Task: estimate the PBEsol result for SrH4O2Br2 [C2/m].
Answer: minimum optical phonon frequency ω_min at the Γ point (imaginary modes negative) 26.32 cm-1, mean high-frequency relative permittivity 2.410 and direction-averaged n(0) 1.552

Task: estimate the MN15 result for tetragonal BiOBr ((001) in-plane biaxial strain of -4.5%, no out-of-plane cell relaxation).
Answer: lowest photon energy hν with α ≥ 10 μm⁻¹ 6.042 eV, reflectance R at λ = 589 nm 16.02 %, refractive index at a wavelength of 589 nm 2.334, imaginary refractive index (589 nm) 0.000, refractive index at a wavelength of 193 nm 3.850 and imaginary refractive index (193 nm) 0.710
Experimentally, BiOBr (layered BiOBr, P4/nmm) has a refractive index of 2.2 (nanostructure, at 1550 nm, in the basal plane, spectral ellipsometry).

Task: estimate the DD-RSH-CAM result for C7H7BrN2S [P-1] (at 2 GPa).
Answer: computed band gap 5.58 eV

Q: What does PBEsol give for PbGeP2 [I-42d]?
A: The electronic DOS in a window of about ±0.2 eV centered on the Fermi energy is 0.042 states/eV per atom.

Task: estimate the CHGNet 0.3.0 (machine-learned potential) result for Ba2CaMnO6 [Fm-3m].
Answer: VRH shear modulus G 37.14 GPa, modulus of elasticity (Hill average) 98.68 GPa, second-order elastic constant C11 160.8 GPa, second-order elastic constant C12 63.57 GPa, second-order elastic constant C44 30.99 GPa and νH 0.329

Q: What does r2SCAN give for CoNi3Cu2 [P3m1] (under uniaxial strain of +2.4% in the [11-20] direction)?
A: The net spin moment is 0.61 Bohr magnetons per atom.

Task: estimate the rVV10 result for C23H11F5Se2S2 [P-1] (remark: doubtful).
Answer: direction-averaged hole mass mh (harmonic mean) 4.918 m₀

Q: What does HSE06 give for Ir4SiGe [Pmn21] (in the Co4SiGe lattice)?
A: The electronic DOS in a window of about ±0.4 eV centered on the Fermi energy is 0.276 states/eV per atom.

Q: What does optB88-vdW give for Zn2AlPN4 [I-4]?
A: The computed smallest valence-to-conduction band gap at the same k-point is 3.533 eV.

Task: estimate the PBEsol result for La3CeCu2O8 [Amm2].
Answer: net spin moment 0.00 Bohr magnetons per atom

Task: estimate the HSE06 result for delafossite CuScO2 [R-3m].
Answer: E_form -2.55 eV per atom

Q: What does r2SCAN give for Cd2Zn4STe2Se3 [Cm] (-3% equibiaxial strain in (001))?
A: The average in-plane stress (tensile positive) is -3.430 GPa.

Task: estimate the PBEsol result for RhCoNi2Cu2 [Cm].
Answer: calculated density 9.913 g cm⁻³, average nearest-neighbor distance ⟨dNN⟩ 2.474 Å, cell length a 9.248 Å, b-axis length 2.540 Å, length of lattice vector c 6.011 Å and ∠(a, c) of the conventional cell 105.4 deg

Task: estimate the r2SCAN-L result for CrIrPd6 [P4/mmm] (remark: doubtful).
Answer: net spin moment 0.21 Bohr magnetons per atom

Q: What does OFR2 give for CuIr7 [Fm-3m] (-3% equibiaxial strain in (001))?
A: The computed band gap is 0.00 eV.

Task: estimate the MACE-MPA-0 (machine-learned potential) result for Ba2HfO4 [I4/mmm] (-1% equibiaxial strain in (110)).
Answer: mean atomic volume 16.9 Å^3/atom

Q: What does MS-PBEl give for AlPO2Se2 [P1]?
A: The mean atomic volume is 22.4 Å^3/atom.

Q: What does r2SCAN give for Mo3PtB4 [Pmmm] (remark: doubtful: two programs disagree under PBEsol)?
A: The imaginary refractive index (589 nm) is 3.823 and the imaginary refractive index (193 nm) is 2.288.

Q: What does HLE17 give for Ba2SnIn [Cm] (uniaxial ε_[100] = -4.5%, ε⊥ = 0)?
A: The electronic DOS in a window of about ±0.2 eV centered on the Fermi energy is 0.706 states/eV per atom and the mean Fermi speed is 3.257 10⁵ m/s.

Q: What does optB88-vdW give for BaPb2Ag3O6 [C2/m]?
A: The electronic DOS in a window of about ±0.4 eV centered on the Fermi energy is 0.295 states/eV per atom.

Q: What does GW (G₀W₀@r2SCAN) give for KRb3Li4Te4 [P-1]?
A: The computed band gap is 3.82 eV.

Task: estimate the r2SCAN+SOC result for CoAg2Cu [P4/mmm].
Answer: electronic DOS in a window of about ±0.2 eV centered on the Fermi energy 0.388 states/eV per atom, largest local magnetic moment (spin contribution) 2.074 μ_B and maximum absolute local orbital moment 0.083 μ_B

Task: estimate the HSE06 result for VW3Se5Te3 [P3m1].
Answer: electronic DOS in a window of about ±0.4 eV centered on the Fermi energy 0.297 states/eV per atom, spin polarization near EF 10.77 % and largest local magnetic moment (spin contribution) 1.829 μ_B

Q: What does vdW-DF2 give for CaZnO2 [Pmmn] (-1.2% biaxial strain in the (001) plane) (remark: doubtful)?
A: The direction-averaged hole mass mh (harmonic mean) is 0.899 m₀.

Q: What does HSE06 give for infinite-layer SrCuO2 (under uniaxial strain of -1.5% in the [001] direction)?
A: The computed band gap is 0.00 eV.
When unstrained SrCuO2 (phase not stated) is measured, the optical gap is 1.8 eV (charge-transfer gap).

Task: estimate the MACE-MPA-0 (machine-learned potential) result for InAu2Sb [P-1].
Answer: compression modulus 68 GPa

Task: estimate the LDA result for PtPdGeSi [Pm].
Answer: computed band gap 0.00 eV

Q: What does HSE06+D3(BJ) give for C10H8Br2Fe [P21] (at 3 GPa) (remark: without LO-TO splitting)?
A: The maximum zone-center phonon frequency (no LO-TO splitting) is 3313 cm-1.
As measured, C10H8Br2Fe (P21) at ambient pressure has a highest zone-centre phonon of 3110 cm⁻¹ (powder, 295 K, FTIR in KBr pellet).

Q: What does EAM (force field) give for Co3Pt2PdNi2 [Pmmm] (under uniaxial strain of -1.2% in the [001] direction)?
A: The mean atomic volume is 12.3 Å^3/atom.

Q: What does PBEsol give for BaIrRhO6 [P-31m]?
A: The E_form is -1.34 eV per atom.

Task: estimate the LDA result for Ca5Au2 [C2/c] (remark: doubtful: it includes the strain energy of another functional's geometry).
Answer: E_form -0.52 eV per atom

Q: What does r2SCAN give for Ca2RuZnO6 [I4/m]?
A: The calculated density is 4.997 g cm⁻³, the average nearest-neighbor distance ⟨dNN⟩ is 2.021 Å, the cell length a is 5.331 Å, the length of lattice vector c is 8.011 Å and the ⟨d⟩ from the Ca site to its 12 NNs is 2.742 Å.